Calculated properties

Q: What does GGA-PBEsol give for the $\mathrm{Cu_{Mg}}^{0}$ defect in monoclinic KMgCuS$_{2}$ in P2/c (40-atom supercell) (remark: doubtful: it relaxed to a cell whose proportions differ from the given one's by over 8%)?
A: The total spin moment m$_{s}$ of the cell is 1 μ_B and the largest local spin magnetic moment μ$_{spin}$ is 0.274 μ_B.

Task: estimate the HSE result for the $\mathrm{Al_{Hg}}$ defect in tetragonal copper(I) tetraiodomercurate(II) (Cu$_{2}$HgI$_{4}$) in P-42m (1/4 substitution).
Answer: theoretical widest band gap in the vicinity of the Fermi level 1.345 eV and theoretical energy separation between the highest filled and lowest empty states 0.000 eV
Measurements on Cu2HgI4 (I-42m) find a band gap of 1.96 eV (film, optical measurement).

Q: What does r²SCAN give for Nb4CrFeB4 in P4/m?
A: The magnetic moment per atom is 0.20 μB per atom.

Q: What does GGA-PBEsol give for hexagonal MgCu$_{3}$Zn$_{2}$ in P6$_{3}$/mmc?
A: The lowest zone-center optical phonon frequency (negative if imaginary) is 54.36 1/cm.

Task: estimate the GGA-PBEsol result for the $\mathrm{Cd_{Au}}$ defect (6-fold site) in monoclinic Au$_{3}$Sb$_{2}$ in P2$_{1}$/c (1/18 substitution).
Answer: density of electronic states g(E) within roughly 0.4 eV on either side of the Fermi level 0.345 states/eV per atom

Task: estimate the LDA result for the (100) surface of CsHO in Pnma (6.6 Å film).
Answer: electron affinity (EA) 1.17 eV

Task: estimate the HISS+SOC result for the monoclinic SrPt$_{2}$InSb(010) surface in P2$_{1}$/m (6.8 Å thick film).
Answer: E$_{vac}$ − E$_{F}$ 3.92 eV

Task: estimate the r2SCAN+SOC result for the $\mathrm{S_{Te}}^{0}$ defect (site 1 of 5) in monoclinic Ge$_{7}$S$_{2}$Te$_{5}$ in Cm (vs. pure elements, 56 atoms/cell) (remark: doubtful: it includes the strain energy of another functional's geometry).
Answer: formation energy E$_{f}$ -0.22 eV

Task: estimate the AM05 result for Ta substituting for Sc in Mg2ScPd in Cmcm (1 in 6).
Answer: density of electronic states g(E) within roughly 0.4 eV on either side of the Fermi level 0.680 states/eV per atom

Q: What does HSE give for the $\mathrm{Zn_{Ga}}$ defect (site 1 of 2) in monoclinic AgCuGa$_{2}$Se$_{2}$Te$_{2}$ in C2 (x_Zn = 25%)?
A: The theoretical widest band gap in the vicinity of the Fermi level is 0.874 eV and the theoretical energy separation between the highest filled and lowest empty states is 0.000 eV.

Q: What does LDA give for the $\mathrm{Mo_{Ti}}^{0}$ defect (site 3 of 4) in trigonal Ti$_{2}$MoC$_{2}$Si in P3m1 (vs. pure elements, 48 atoms/cell) (remark: doubtful: it includes the strain energy of another functional's geometry)?
A: The formation energy E$_{f}$ is 1.70 eV.

Task: estimate the GGA-PBEsol result for As substituting for Se (next to 1 Nb and 2 Ti) in a sheet of Nb2TiSe6 (1 in 18).
Answer: density of electronic states g(E) within roughly 0.4 eV on either side of the Fermi level 0.499 states/eV per atom

Q: What does r2SCAN+rVV10 give for the cubic NiAlGe(110) surface in F-43m (9.9 Å thick film)?
A: The E$_{vac}$ − E$_{F}$ is 4.78 eV.

Task: estimate the MVS result for the $\mathrm{Al_{Hf}}$ defect in B1 hafnium nitride (1/16 substitution).
Answer: density of electronic states g(E) within roughly 0.4 eV on either side of the Fermi level 0.265 states/eV per atom

Q: What does HSE give for the $\mathrm{Si_{O}}$ defect (3-fold site) in m-zirconia (1/16 substitution)?
A: The substitutional energy is 9.62 eV.

Q: What does GGA-PBEsol give for Be substituting for Al in Al in I4/mmm (1 in 36)?
A: The substitutional energy is 0.70 eV.

Task: estimate the HSE result for the tetragonal Nb$_{5}$Mo$_{4}$Co(110) surface in P4/mmm (9.0 Å thick film).
Answer: E$_{vac}$ − E$_{F}$ 4.59 eV

Q: What does HISS give for the (101) surface of Lu2Au2Sn in P42/mnm (10.5 Å film) (remark: doubtful: it includes the strain energy of another functional's geometry)?
A: The γ$_{surf}$ is 1.12 J/m^2.

Q: What does MS-PBEl give for hexagonal CsMo$_{3}$Te$_{3}$ in P6$_{3}$/m (remark: doubtful: it includes the strain energy of another functional's geometry)?
A: The E$_{f}$ is -0.53 eV/atom.

Q: What does r²SCAN give for monoclinic Y$_{3}$ScGa$_{2}$Se$_{6}$ in Cm?
A: The shear sound speed (polycrystalline) is 2.379 km/s and the Debye temperature from elastic constants is 272.0 K.

Task: estimate the HSE result for the $\mathrm{Ag_{Cu}}$ defect in trigonal MgScCu$_{2}$Ga$_{2}$ in P-3m1 (1/12 substitution).
Answer: density of electronic states g(E) within roughly 0.4 eV on either side of the Fermi level 0.340 states/eV per atom

Task: estimate the rVV10 result for a sheet of WV3Se8 in Cm (1 layer).
Answer: magnetic moment per atom 0.23 μB per atom

Q: What does PBEsol+DMFT give for Y3MnAl3Ge2 in P-62m?
A: The largest long-lived d-shell local moment in the paramagnetic state is 2.154 μ_B and the largest instantaneous d-electron local moment is 2.692 μ_B.

Q: What does HSE give for monoclinic HfTi$_{3}$Mo$_{4}$C$_{8}$ in P2/m?
A: The density of electronic states g(E) within roughly 0.4 eV on either side of the Fermi level is 0.251 states/eV per atom.